Calculated properties

compound	space group	system	theory	remark	result	experiment
GaBPAs	P3m1	(0001) plane strained biaxially by -0.8%	PBEsol	-	density of states N(E) averaged over approximately E<sub>F</sub> ± 0.2 eV 0.131 states/eV per atom; energy difference ΔE with respect to the unstrained lattice 1.400 meV per atom; average in-plane stress (σ<sub>xx</sub> + σ<sub>yy</sub>)/2 (tensile > 0) -1.668 GPa	-
ordered CdSe<sub>0.75</sub>Te<sub>0.25</sub>	P3m1	-	WC	doubtful: the gap is so narrow that the bands may be crossed or inverted	calculated minimum direct band gap 0.087 eV	-
WSeTe	P-6m2	-	HSE06@PBE	-	calculated minimum direct band gap 1.133 eV	-
MoCo9	P-6m2	+0.8% biaxial strain in the (0001) plane	PBEsol	-	ε<sub>zz</sub> (z normal to the (0001) plane) -0.510 %	-
Li<sub>2</sub>CrCoP<sub>2</sub>	P-4m2	-	PBE	-	net magnetic moment μ 0.28 μB per atom	-
CaF2-type PtIn<sub>2</sub>	-	lattice fixed to that of PtSn<sub>2</sub>	PBEsol	-	density of states N(E) averaged over approximately E<sub>F</sub> ± 0.2 eV 0.398 states/eV per atom; average v<sub>F</sub> 10.96 10⁵ m/s	-
Cu3SbSe4	I-42m	+3% shear strain between [110] and [001]	PBEsol	-	density of states N(E) averaged over approximately E<sub>F</sub> ± 0.2 eV 0.322 states/eV per atom	-
neighborite (sodium magnesium trifluoride)	-	-	PBEsol	-	ΔH<sub>f</sub> -3.26 eV per atom	formation enthalpy -1716 kJ/mol, or -3.557 eV/atom (298 K)